First-principles data

formula & symmetry & case & method & remark & result & measured \\
\hline
(110) CaZn₂Al₂ surface & #129 & 4.1 Å film & r2SCAN meta-GGA & - & work function 3.60 eV & - \\
Ca2ZrPbO6 & R3 & - & r2SCAN meta-GGA & - & bulk modulus 141 GPa & - \\
GaAl₃N₃As & #156 & - & AM05 & - & density of states within about 0.4 eV of the Fermi level 0.129 states/eV per atom & - \\
TiCu₅Ag₃ & #44 & - & HSE06 hybrid DFT & - & theoretical band gap 0.00 eV & - \\
Ru2NiB2 & P4/mbm & neutral H interstitial, 40-atom cell & SG4 & - & density of states within about 0.4 eV of the Fermi level 0.637 states/eV per atom & - \\
(010) SrLaAgSTe₂ surface & #63 & 7.2 Å film & HSE06 hybrid DFT & - & theoretical smallest direct gap 1.941 eV & - \\
Ba3Sc4O9 & R-3m & Ti substituting for Sc (site 2 of 2), 1 in 12 & DFT (PBEsol) & - & net spin moment of the cell 1 μB; largest spin moment on one atom 0.409 μB & - \\
TiO (titanium(II) oxide) & #6 & - & DFT (PBEsol) & - & density of states within about 0.4 eV of the Fermi level 0.299 states/eV per atom & - \\
(010) Sc₃CoCu₂ surface & #65 & 20.2 Å film & DFT-LDA & - & net magnetic moment 0.00 μB/atom & - \\
WTe₂ (tungsten telluride) & #187 & sheet, 2 layers & vdW-DF-cx & - & electron affinity 3.63 eV & - \\
(010) Au₃GaSn surface & #11 & 8.4 Å film & HSE12s+SOC & - & density of states within about 0.2 eV of the Fermi level 0.319 states/eV per atom & - \\
Sc2PBi & R3m & (11-20) surface, 3.7 Å film & HSE06 hybrid DFT & doubtful & theoretical smallest direct gap 0.354 eV & - \\
(100) Ba₈Au₂P surface & #12 & 19.9 Å film & HSE06 hybrid DFT & - & density of states within about 0.2 eV of the Fermi level 0.752 states/eV per atom & - \\
InGa₃N₂As₂ & #6 & Se_{As} defect (next to 3 Ga and 1 In), 1 in 8 & HSE06 hybrid DFT & - & density of states within about 0.4 eV of the Fermi level 0.057 states/eV per atom & - \\
Ta₂SnO₆ & #15 & Fe_{Ta} defect, 1 in 8 & PBEsol+U & doubtful: the moment doesn't fit the electron count, so bands are partly filled on this k-mesh & net spin moment of the cell 3.344 μB; largest spin moment on one atom 3.396 μB & - \\
(001) CsVSe₂ surface & #15 & 8.0 Å film & HSE06 hybrid DFT & - & electron affinity 3.33 eV & - \\
hexagonal cadmium(II) telluride & - & - & N12 & - & theoretical widest gap near the Fermi level 0.629 eV; theoretical gap between filled and empty levels 0.629 eV & CdTe (P63mc): band gap 1.47 eV (film, UV-Vis absorption) \\
ScNi6P4 & P-6m2 & neutral C interstitial, 33-atom cell, from the pure elements & DFT (PBEsol) & - & formation energy 2.46 eV & - \\
ordered K₁.₂₅Na₀.₇₅O & #44 & - & DFT-LDA & doubtful: it includes the strain energy of another functional's geometry & formation energy -1.38 eV/atom & - \\
Nb4Co5Sb5 & I-4 & neutral Co vacancy (7-fold site), 28-atom cell & HSE06 hybrid DFT & - & theoretical widest gap near the Fermi level 0.863 eV; theoretical gap between filled and empty levels 0.000 eV & - \\
Mg₂HgSe₃ & #9 & - & HSE06 hybrid DFT & doubtful & hole mass (harmonic mean over directions) 0.511 m_e & - \\
MgC₂ (magnesium dicarbide) & #136 & Ta_{Mg} defect, 1 in 16 & HSE06 hybrid DFT & - & lattice constant a 3.928 Å; lattice constant c 4.878 Å; mean distance from the doped site to its 2 nearest neighbours 2.188 Å; change in volume per atom -1.421 % & - \\
(100) YNi₄Sb₂ surface & #136 & 11.1 Å film & HISS+SOC & doubtful: the cells may differ in a second way, such as a distortion that only some of them made, so their differences needn't come from the stated change & density of states within about 0.2 eV of the Fermi level 0.411 states/eV per atom & - \\
zinc-blende AlAs & F-43m & (110) surface, 10.0 Å film & PBEsol+SOC & - & electron affinity 4.57 eV & AlAs (F-43m): electron affinity 3.56 eV \\
CrNi5 & P-62m & Mn substituting for Ni (next to 3 Cr and 9 Ni), 1 in 30 & SevenNet-l3i5 (machine-learned potential) & - & substitution energy 0.20 eV & - \\
RbCrVCl₆ & #149 & - & r2SCAN meta-GGA & - & net magnetic moment 0.67 μB/atom & - \\
(110) HfTa₄Ir₅ surface & #123 & 8.1 Å film & HSEsol & - & density of states within about 0.2 eV of the Fermi level 0.616 states/eV per atom & - \\
MgCuAgI₄ & #82 & - & PBEsol+D3(BJ) & - & mean electron effective mass 0.22 m_e & - \\
ScBi₃S₆ & #11 & - & PET-OMAD-S+D3(BJ) (machine-learned potential) & - & volume 22.4 Å³/atom & - \\
MoCo₂ & - & (001) film, about 8 Å thick ({0001} on the underlying hexagonal axes), with Ni for the outermost Co & r2SCAN meta-GGA & doubtful & work function 4.85 eV & - \\
Zn₂Si₃O₈ & #12 & H_{O} defect (site 1 of 4), 1 in 24 & DFT (PBEsol) & - & substitution energy 5.95 eV & - \\
RbMnO4 & Pnma & (001) surface, 11.4 Å film & HSE06 hybrid DFT & - & theoretical band gap 3.54 eV & - \\